Calculated properties

[r²SCAN+U+rVV10] Na2Li3Fe5O10 (space group Pna21), (110) surface (remark: may be polar): surface energy = 1.45 J/m2
[r2SCAN meta-GGA] Hf3TaC4 (space group Cmmm): density = 13.13 g/cm³, energy above competing phases = -1 meV/atom, cohesive energy = 8.21 eV/atom, states at Fermi level = 0.17 per eV per atom
[r2SCAN meta-GGA] BMoNi (space group Pnma), Hᵢ: binding energy of one added H atom = -0.95 eV, volume that one added H atom takes up = 2.4 Å³, change of the cell's net moment with one H atom added = 0.00 μB
[HSE06 hybrid DFT] AuCs₃I₂ (space group P4/mmm): calculated band gap = 2.92 eV
[r²SCAN+rVV10] Bi₃LiO₈ (space group Cmmm): calculated band gap = 0.00 eV
[r²SCAN+rVV10] AgAl₂CuS₄ (space group I-4): bulk modulus = 82 GPa
[r²SCAN+rVV10] TeO2 (space group P2/c): calculated least direct gap = 3.00 eV; vs experiment: TeO2 (alpha-TeO2 (paratellurite), P41212): smallest direct gap = 3.79 eV (powder, diffuse reflectance spectroscopy)
[r²SCAN+rVV10] Ca2Sn5Te8 (space group P4/mmm): density = 5.78 g/cm³, energy above competing phases = 82 meV/atom, cohesive energy = 3.41 eV/atom, states at Fermi level = 0.52 per eV per atom